crystal & symmetry & lab value & method & remark & result \\
\hline
Fe$_{7}$Pd$_{3}$ & P$\bar{1}$, triclinic & - & r2SCAN meta-GGA & - & largest atomic moment 3.13 μB; magnetisation 1.89 T; size of the spin polarisation at Fermi level 64 %; lead of parallel spins over the best other order 26 meV per magnetic atom \\
CrPaO$_{5}$ & P2$_{1}$/c, monoclinic & - & r2SCAN meta-GGA & - & largest atomic moment 0.78 μB; magnetisation 0.00 T; lead of parallel spins over the best other order -2 meV per magnetic atom \\
CaNi$_{4}$O$_{8}$ & R$\bar{3}$m, rhombohedral & - & r2SCAN+U & - & largest atomic moment 1.68 μB; magnetisation 0.00 T; lead of parallel spins over the best other order -3 meV per magnetic atom \\
Sr$_{4}$Cu$_{3}$ReO$_{12}$ & I4/mmm, tetragonal & - & r2SCAN+U & - & largest atomic moment 0.82 μB; magnetisation 0.00 T; size of the spin polarisation at Fermi level 0.00 % \\
TlFe(CO3)(SeO3) & R-3 & - & r2SCAN+U+rVV10 & - & largest atomic moment 3.97 μB; magnetisation 0.00 T; lead of parallel spins over the best other order -21 meV per magnetic atom \\
MoSe4 & P4/mcc & - & r2SCAN+rVV10 & the magnetic order is undecided & largest atomic moment 0.45 μB; magnetisation 0.00 T; size of the spin polarisation at Fermi level 0.00 %; lead of parallel spins over the best other order -6 meV per magnetic atom \\
Ni$_{4}$PdPtIr$_{2}$O$_{16}$ & Cmm2, orthorhombic & - & r2SCAN meta-GGA & - & largest atomic moment 1.44 μB; magnetisation 0.32 T; size of the spin polarisation at Fermi level 17 %; lead of parallel spins over the best other order 8 meV per magnetic atom \\
Al$_{23}$VTe$_{13}$S$_{23}$ & P1, triclinic & - & r2SCAN meta-GGA & the magnetic order is undecided & largest atomic moment 1.73 μB; magnetisation 0.01 T; lead of parallel spins over the best other order 0.0 meV per magnetic atom \\
Sc$_{2}$Ti$_{19}$Al$_{39}$ & Pmmm, orthorhombic & - & r2SCAN meta-GGA & - & largest atomic moment 0.94 μB; magnetisation 0.03 T; size of the spin polarisation at Fermi level 4 %; lead of parallel spins over the best other order 10 meV per magnetic atom \\
MnIn(PO$_{4}$)$_{2}$ & C2/m, monoclinic & - & r2SCAN+U & - & largest atomic moment 3.30 μB; magnetisation 0.00 T; lead of parallel spins over the best other order -2 meV per magnetic atom \\
nickel(II) chromite & I4$_{1}$/amd, tetragonal & net moment = 0.0429 μB/atom; NiCr2O4 (Fddd): ordered moment = 1.83 μB (for Ni, 2 K, neutron powder diffraction) & r2SCAN+U & the magnetic order is undecided & largest atomic moment 2.44 μB; magnetisation 0.16 T \\
NaLa$_{4}$Pd$_{15}$ & R$\bar{3}$m, rhombohedral & - & r2SCAN meta-GGA & the magnetic order is undecided & largest atomic moment 0.30 μB; magnetisation 0.02 T; size of the spin polarisation at Fermi level 18 %; lead of parallel spins over the best other order 0.0 meV per magnetic atom \\
Gd2CrO6 & C2/c & - & r2SCAN meta-GGA & the magnetic order is undecided & largest atomic moment 6.84 μB; magnetisation 0.00 T; lead of parallel spins over the best other order -2 meV per magnetic atom \\
Fe2Co3NiCuTe & R-3m & - & r2SCAN meta-GGA & the magnetic order is undecided & largest atomic moment 3.08 μB; magnetisation 1.20 T; size of the spin polarisation at Fermi level 48 %; lead of parallel spins over the best other order 0.0 meV per magnetic atom \\
KSe2 & Fmmm & - & r2SCAN+rVV10 & the magnetic order is undecided & largest atomic moment 0.07 μB; magnetisation 0.01 T; size of the spin polarisation at Fermi level 52 %; lead of parallel spins over the best other order 1.4 meV per magnetic atom \\
Fe$_{2}$Pt$_{3}$Bi & I4/mmm, tetragonal & - & r2SCAN meta-GGA & the magnetic order is undecided & largest atomic moment 3.34 μB; magnetisation 0.00 T; size of the spin polarisation at Fermi level 0.00 %; lead of parallel spins over the best other order -4 meV per magnetic atom \\
Ni$_{29}$Ir$_{2}$O$_{32}$ & R$\bar{3}$m, rhombohedral & - & r2SCAN+U & - & largest atomic moment 1.68 μB; magnetisation 0.04 T; lead of parallel spins over the best other order -100 meV per magnetic atom \\
Cu3Ga9O16 & P-1 & - & r2SCAN+U+rVV10 & - & largest atomic moment 0.68 μB; magnetisation 0.00 T; lead of parallel spins over the best other order -3 meV per magnetic atom \\
Ca$_{2}$NiF$_{6}$ & P$\bar{3}$, trigonal & - & r2SCAN+U+rVV10 & the magnetic order is undecided & largest atomic moment 1.76 μB; magnetisation 0.23 T; lead of parallel spins over the best other order 0.0 meV per magnetic atom \\
Ti$_{2}$CuHg$_{2}$ & I4/mmm, tetragonal & - & r2SCAN+rVV10 & - & largest atomic moment 0.89 μB; magnetisation 0.32 T; size of the spin polarisation at Fermi level 26 %; lead of parallel spins over the best other order 6 meV per magnetic atom \\
Mn$_{2}$TiO$_{6}$ & P4$_{2}$/mnm, tetragonal & - & r2SCAN meta-GGA & - & largest atomic moment 2.41 μB; magnetisation 0.00 T; lead of parallel spins over the best other order -34 meV per magnetic atom \\
AgAlCr$_{4}$Te$_{8}$ & F$\bar{4}$3m, cubic & - & GGA-PBEsol & - & largest atomic moment 2.89 μB; magnetisation 0.00 T; lead of parallel spins over the best other order -1 meV per magnetic atom \\
Cr3(BO3)2 & Pnnm & - & HSE06 hybrid DFT & - & largest atomic moment 3.17 μB; magnetisation 0.00 T; lead of parallel spins over the best other order -52 meV per magnetic atom \\
LiGdSiO$_{4}$ & Pnma, orthorhombic & - & r2SCAN meta-GGA & the magnetic order is undecided & largest atomic moment 6.85 μB; magnetisation 0.00 T; lead of parallel spins over the best other order 0.0 meV per magnetic atom \\